Calculated properties

| Compound | Symmetry | Case | Functional | Result | experiment |
|---|---|---|---|---|---|
| KDP-type NH6AsO4 | - | - | optB86b-vdW | E_f -0.92 eV/atom | formation enthalpy = -1052 kJ/mol (298 K) |
| hexagonal La2O2S | - | - | r2SCAN+D3 | theoretical band-gap energy 3.41 eV | - |
| Sn3Lu5 | P63/mcm, No. 193 | - | r2SCAN+D3 | a-axis lattice constant 8.676 Å; lattice constant c 6.312 Å | - |
| YCd4O10B3 | Cm, No. 8 | single point on the r2SCAN geometry | HSE06 | theoretical band-gap energy 3.73 eV | - |
| orthorhombic FeYO3 | - | - | r2SCAN | E_f -2.81 eV/atom | - |
| Co3V | P63/mmc, No. 194 | - | PBE | magnetization M 0.00 μB/atom | - |
| monoclinic W2YbKO8 | - | - | LAK | spin moment at the Yb site 0.98 μ_B | - |
| spinel Sn3N4 | Fd-3m, No. 227 | - | BEEF-vdW | V/N 13.7 A^3/atom | - |
| V2NaO4 | C2/c, No. 15 | - | r2SCAN+rVV10 | E_f -2.55 eV/atom | - |
| hcp Mg | P63/mmc, No. 194 | - | PBEsol, Reuss's bound at 300 K, on the crystal relaxed again in that | B_0 34 GPa | bulk modulus = 35.6 GPa (hcp, 298 K, annealed) |
| 1T-ZrS2 | P-3m1, No. 164 | - | r2SCAN | V/N 24.0 A^3/atom | - |
| monoclinic Ga2Se3 | - | - | PBE | a-axis lattice constant 6.813 Å; unit-cell edge length b 12.006 Å; lattice constant c 6.771 Å; lattice angle β 108.57 deg | a = 6.66 Å (diffraction structure determination, on the paper's own axes) |
| CuBiOSe | P4/nmm, No. 129 | - | vdW-DF3-opt2 | B_0 82 GPa | bulk modulus = 83 GPa (powder, synchrotron XRD in diamond anvil cell) |
| AlPrO3 | R-3c, No. 167 | - | revPBE | E_f -3.02 eV/atom | - |
| rock-salt SnTe | Fm-3m | - | PBE | a-axis lattice constant 6.407 Å | a = 6.328 Å |
| double perovskite WCaSr2O6 | P21/c, No. 14 | single point on the r2SCAN geometry | G₀W₀@r2SCAN | theoretical direct gap E_g^dir 5.35 eV | band gap = 3.51 eV (double perovskite, powder, optical gap quoted from earlier work) |